First-principles data

crystal & space group & system & lab value & functional & remark & result \\
\hline
monoclinic CoPtSi2 & P21, monoclinic & under biaxial strain of +2.25% in the (010) plane, other dimensions fixed & - & PBE & - & average DOS within approximately ±0.2 eV of the Fermi level 0.420 states/eV per atom; E(ε) − E(0) 13.90 meV/atom; ⟨σ_∥⟩ (tension positive) 7.160 GPa \\
rhombohedral TaSiC2 & R3m, rhombohedral & - & - & PBEsol & - & average DOS within approximately ±0.2 eV of the Fermi level 0.385 states/eV per atom; average Fermi velocity 3.732 10⁵ m/s \\
Cu3BiPAs2 & P-6m2 & - & - & r²SCAN & - & average DOS within approximately ±0.2 eV of the Fermi level 0.715 states/eV per atom \\
trigonal Ag2CuAl & P3m1, trigonal & +1.6% [11-20] uniaxial strain, lateral dimensions fixed & - & PBEsol & - & average DOS within approximately ±0.2 eV of the Fermi level 0.210 states/eV per atom; E(ε) − E(0) 2.042 meV/atom; uniaxial stress (+ tensile, − compressive) 2.637 GPa \\
tetragonal AgCu2AuSn2 & I4mm, tetragonal & under biaxial strain of +2% in the (100) plane, other dimensions fixed & - & optB88-vdW & - & average DOS within approximately ±0.2 eV of the Fermi level 0.353 states/eV per atom \\
monoclinic In3GaN3As & Pm, monoclinic & -1.2% strain applied along the [100] axis & - & r²SCAN & - & average DOS within approximately ±0.2 eV of the Fermi level 0.099 states/eV per atom; E(ε) − E(0) 1.454 meV/atom; uniaxial stress (+ tensile, − compressive) -2.148 GPa \\
ordered TiS0.5Se1.5 & - & freestanding sheet & - & r²SCAN & - & average DOS within approximately ±0.2 eV of the Fermi level 0.198 states/eV per atom \\
trigonal CoPt2Al & P3m1, trigonal & under 10 GPa & - & PBE & - & average DOS within approximately ±0.2 eV of the Fermi level 0.937 states/eV per atom; average Fermi velocity 3.191 10⁵ m/s; spin polarisation near the Fermi level -38.52 %; largest on-site spin moment 1.167 Bohr magnetons \\
C15 KBi2 & - & (001) plane strained biaxially by +3.6% & - & rSCAN & doubtful & average DOS within approximately ±0.2 eV of the Fermi level 0.578 states/eV per atom \\
tetragonal Tb2BiO2 & I4/mmm, tetragonal & - & - & WC & - & average DOS within approximately ±0.2 eV of the Fermi level 2.340 states/eV per atom; spin polarisation near the Fermi level -94.57 %; largest on-site spin moment 5.846 Bohr magnetons \\
SrHf7 & Pmm2 & +2.25% biaxial strain in the (001) plane, other dimensions held & - & PBE & - & average DOS within approximately ±0.2 eV of the Fermi level 0.912 states/eV per atom; E(ε) − E(0) 14.55 meV/atom; ⟨σ_∥⟩ (tension positive) 4.053 GPa \\
nickel & - & - & ordered moment 0.6 μB (for Ni, reduced to saturation at 0 K) & PBEsol & - & average DOS within approximately ±0.2 eV of the Fermi level 1.650 states/eV per atom; average Fermi velocity 2.854 10⁵ m/s; spin polarisation near the Fermi level -79.52 %; largest on-site spin moment 0.628 Bohr magnetons \\
cubic Ba2RuTaO6 & Fm-3m, cubic & - & - & optB88-vdW & - & average DOS within approximately ±0.2 eV of the Fermi level 0.372 states/eV per atom; spin polarisation near the Fermi level -79.87 %; largest on-site spin moment 0.709 Bohr magnetons \\
tetragonal MoCoNi & I4mm, tetragonal & constrained to the FeCoNi lattice & - & PBEsol & - & average DOS within approximately ±0.2 eV of the Fermi level 1.047 states/eV per atom; average Fermi velocity 3.100 10⁵ m/s; spin polarisation near the Fermi level -16.40 %; largest on-site spin moment 0.301 Bohr magnetons \\
trigonal FePtNi & P3m1, trigonal & - & - & SCAN & - & average DOS within approximately ±0.2 eV of the Fermi level 0.768 states/eV per atom; average Fermi velocity 4.431 10⁵ m/s; spin polarisation near the Fermi level -59.81 %; largest on-site spin moment 3.046 Bohr magnetons \\
rhombohedral ordered InP0.5Sb0.5 & R3m, rhombohedral & - & - & LDA & - & average DOS within approximately ±0.2 eV of the Fermi level 0.059 states/eV per atom \\
orthorhombic InAuO & Cmme, orthorhombic & (001) plane strained biaxially by -2.25% & - & PBE & - & average DOS within approximately ±0.2 eV of the Fermi level 0.080 states/eV per atom; E(ε) − E(0) 2.592 meV/atom; ⟨σ_∥⟩ (tension positive) -0.804 GPa \\
trigonal GaSi2 & P-3m1, trigonal & - & - & PW91 & doubtful & average DOS within approximately ±0.2 eV of the Fermi level 0.390 states/eV per atom \\
monoclinic Ti2NiAl5 & P2, monoclinic & - & - & PBEsol & - & average DOS within approximately ±0.2 eV of the Fermi level 0.612 states/eV per atom \\
SiGe & I-4m2 & on the lattice of SiSn & - & revTPSS & - & average DOS within approximately ±0.2 eV of the Fermi level 0.456 states/eV per atom \\
tetragonal TiTaC2 & P4/mmm, tetragonal & - & - & PBE & - & average DOS within approximately ±0.2 eV of the Fermi level 0.300 states/eV per atom; average Fermi velocity 6.748 10⁵ m/s; Hill-averaged shear modulus G_H 217.9 GPa; polycrystalline Young's modulus (Hill) 523.1 GPa; elastic stiffness c11 569.6 GPa; elastic stiffness c12 187.1 GPa \\
ZnSnN2 & P-6m2 & - & - & r2SCAN+D3(BJ) & - & average DOS within approximately ±0.2 eV of the Fermi level 0.230 states/eV per atom; average Fermi velocity 2.975 10⁵ m/s \\
tetragonal SnWS5 & I4mm, tetragonal & - & - & PBE & - & average DOS within approximately ±0.2 eV of the Fermi level 0.395 states/eV per atom \\
monoclinic ordered Ge0.25Si0.75C & Pm, monoclinic & - & - & RPBE & - & average DOS within approximately ±0.2 eV of the Fermi level 0.269 states/eV per atom \\
orthorhombic Ti2PdAu & Pmm2, orthorhombic & +1.5% strain applied along the [001] axis & - & PBEsol & - & average DOS within approximately ±0.2 eV of the Fermi level 1.124 states/eV per atom; average Fermi velocity 2.644 10⁵ m/s; E(ε) − E(0) 2.235 meV/atom; uniaxial stress (+ tensile, − compressive) 3.022 GPa \\
copper & - & - & - & LDA & - & average DOS within approximately ±0.2 eV of the Fermi level 0.289 states/eV per atom; average Fermi velocity 11.11 10⁵ m/s \\
cubic MoIrSi & F-43m, cubic & - & - & r²SCAN & - & average DOS within approximately ±0.2 eV of the Fermi level 0.733 states/eV per atom; average Fermi velocity 3.828 10⁵ m/s \\
Tl & P63/mmc & at 3 GPa & - & PBE & - & average DOS within approximately ±0.2 eV of the Fermi level 0.423 states/eV per atom; average Fermi velocity 11.40 10⁵ m/s; Drude plasma energy ħω_p averaged over directions 7.944 eV; ħω_p,ab 7.422 eV; ħω_p,c 8.897 eV; product of resistivity and electron mean free path, averaged over directions 10.34 10⁻¹⁶ Ω m² \\
trigonal NiCo2Ge2 & P3m1, trigonal & - & - & LAK & - & average DOS within approximately ±0.2 eV of the Fermi level 0.749 states/eV per atom \\
orthorhombic Ti3MoCN & Imm2, orthorhombic & +1.5% strain applied along the [010] axis & - & AM05 & - & average DOS within approximately ±0.2 eV of the Fermi level 0.468 states/eV per atom \\
orthorhombic Ta2NbSi6 & C222, orthorhombic & (100) plane strained biaxially by +1.6% & - & PBE & - & average DOS within approximately ±0.2 eV of the Fermi level 0.397 states/eV per atom; E(ε) − E(0) 10.26 meV/atom; ⟨σ_∥⟩ (tension positive) 6.813 GPa \\
ReMoO6 & - & freestanding sheet & - & MS2 & doubtful & average DOS within approximately ±0.2 eV of the Fermi level 0.179 states/eV per atom \\